Calculated properties

When rhombohedral Ca4Ag3Ge (space group R-3m) (-0.8% uniaxial strain along [11-20]) is calculated with r2SCAN, the density of electronic states g(E) within roughly 0.2 eV on either side of the Fermi level is 0.416 states/eV per atom, the strain energy per atom is 0.343 meV atom⁻¹ and the uniaxial normal stress (compression negative) is -0.526 GPa.

We ran PBEsol on monoclinic Gd6GeTe3Se2 (space group C2/m) (remark: not the ground state) and found that its ρ is 8.072 g/cc, its average distance from each atom to its closest neighbor is 2.920 Å, its length of lattice vector a is 7.261 Å, its cell parameter along the b axis is 12.57 Å, its cell length c is 7.421 Å and its lattice parameter β (conventional cell) is 109.0 °.

When tetragonal CuZrP2 (space group P4/nmm) (at 3 GPa) is calculated with PBEsol, the calculated band gap is 0.00 eV.

When tetragonal Ce2HfN2S2 (space group I4/mmm) is calculated with MACE-MPA-0 (machine-learned potential), the enthalpy of formation is -1.83 eV per atom.

When Fe6GaIn (space group P4/mmm) is calculated with r2SCAN, the K0 is 140 GPa.

When orthorhombic In5BiSe4 (space group Immm) is calculated with r2SCAN, the density of electronic states g(E) within roughly 0.2 eV on either side of the Fermi level is 0.392 states/eV per atom, the G_Hill is 19.92 GPa, the E_VRH is 53.04 GPa, the VRH Poisson's ratio is 0.331, the longitudinal acoustic velocity (polycrystalline average) is 3.377 km/s and the shear sound speed (polycrystalline) is 1.696 km/s.

When rhombohedral AgAl4 (space group R-3m) is calculated with EAM (force field), the atomic volume is 16.6 Å³ per atom.

Experiment gives CBrF3 (P21/c) a volume of 17.63 Å³/atom (2 K, diffraction). We ran SevenNet-l3i5+D3(BJ) (machine-learned potential) on orthorhombic CBrF3 (space group Cmc21) and found that its atomic volume is 18.3 Å³ per atom.

We ran r2SCAN on cubic ScAgLiAl (space group F-43m) and found that its ρ is 4.605 g/cc, its average distance from each atom to its closest neighbor is 2.796 Å, its length of lattice vector a is 6.458 Å and its average distance from the Ag site to its 8 nearest neighbors is 2.796 Å.

When TiMo5Ge2 (space group P-4m2) (at 4 GPa) is calculated with PBEsol, the calculated band gap is 0.00 eV.

In experiments on UGe3 (Pm-3m), the volume is 18.60 Å³/atom (diffraction). When UGe3 (space group Pm-3m) is calculated with HSE06, the atomic volume is 18.0 Å³ per atom.

We ran PBEsol+DMFT on Heusler FeCo2Ge (space group Fm-3m) (-1% biaxial strain in the (110) plane) and found that its largest screened d-shell local moment in the paramagnetic phase is 2.550 Bohr magnetons and its largest equal-time local magnetic moment of any d shell is 2.743 Bohr magnetons.

When rhombohedral Al3VO7 (space group R3m) is calculated with PET-MAD-S 1.6 (machine-learned potential), the atomic volume is 11.0 Å³ per atom.

When rhombohedral Y3MnFeSb3O14 (space group R-3m) is calculated with PBEsol, the atomic volume is 12.3 Å³ per atom.

When monoclinic Ti2Ni7 (space group C2/m) is calculated with LAK, the density of electronic states g(E) within roughly 0.2 eV on either side of the Fermi level is 0.921 states/eV per atom.

When cubic Ag3PSe4 (space group P-43m) (on the lattice of Ag3PS4) is calculated with HSEsol, the calculated band gap is 0.00 eV.